Simulation summary

| Crystal | Space group | Case | experiment | Theory | Remark | Result |
|---|---|---|---|---|---|---|
| TlAlNP | #160 | - | - | PBE | - | density of states within about 0.2 eV of the Fermi level 0.372 states/eV per atom; mean Fermi velocity 5.712 10⁵ m/s |
| zirconium titanium chromium nitride Zr2Ti2CrN5 | #71 | +1.5% [100] uniaxial strain | - | PET-OMat-S (machine-learned potential) | - | energy relative to the unstrained cell 2.434 meV/atom; uniaxial stress, positive in tension 4.941 GPa |
| PdFeCoNi | Pmmm | - | - | PBE | - | lattice constant a 3.621 Å; lattice constant b 3.635 Å; lattice constant c 3.754 Å; density 9.403 g/cm³; mean distance to the nearest neighbour 2.566 Å |
| GaSc2AlB2N6 | #8 | -2% [100] uniaxial strain | - | PET-MAD-S 1.6 (machine-learned potential) | - | volume 10.2 Å³/atom |
| orthorhombic stannous selenide | #62 | - | - | rev-vdW-DF2 | - | mean electron effective mass 0.15 m_e |
| Ba2ScTaO6 | P4/mmm | P4/mmm order with 67% unlike pairs | - | MACE-MPA-0+D3(BJ) (machine-learned potential) | - | formation energy -3.39 eV/atom |
| lead zinc telluride Pb3ZnTe4 | #166 | at 6 GPa | - | r2SCAN | doubtful | density of states within about 0.2 eV of the Fermi level 0.048 states/eV per atom |
| c-boron monoarsenide | - | - | - | GFN1-xTB (tight binding) | - | mean electron effective mass 0.35 m_e |
| cesium lithium aluminum hydride Cs2LiAlH6 | #225 | - | - | PBEsol | - | formation energy -0.29 eV/atom |
| HfZrGe2O8 | #82 | +1.5% (001) biaxial strain | - | PBEsol | - | volume 10.5 Å³/atom |
| ZrSn3Se8 | P-3m1 | +1.5% biaxial strain in the (0001) plane, other dimensions held | - | r2SCAN | - | mean electron effective mass 0.42 m_e |
| titanium(IV) oxide-II | - | - | TiO2 (anatase, I41/amd): electron mass = 1 m_e (smallest effective mass, slightly oxygen-deficient) | r2SCAN | doubtful | mean electron effective mass 2.02 m_e |
| CsPbCl2Br perovskite | #123 | - | - | PET-OMAD-S+D3(BJ) (machine-learned potential) | - | lowest optical phonon at the zone centre (negative if imaginary) -36.22 cm⁻¹ |
| SrPbZrTiO6 | #216 | +2.4% (001) biaxial strain | - | PET-OMat-S+D3(BJ) (machine-learned potential) | - | volume 13.7 Å³/atom |
| vanadium(IV) sulfide (VS2) | - | 2D form, using the WS2 cell parameters | - | PBE | - | largest spin moment on one atom 1.155 μB |
| tetracobalt nitride (Co4N) | #221 | - | Co4N (Pm-3m): ordered moment = 1.43 μB (film, for Co, 300 K, XMCD) | r2SCAN | - | elastic constant C44 39.62 GPa; largest spin moment on one atom 2.085 μB; Poisson's ratio (Hill average) 0.363; longitudinal speed of sound in a polycrystal 6.306 km/s; transverse speed of sound in a polycrystal 2.923 km/s; elastic Debye temperature 452.0 K |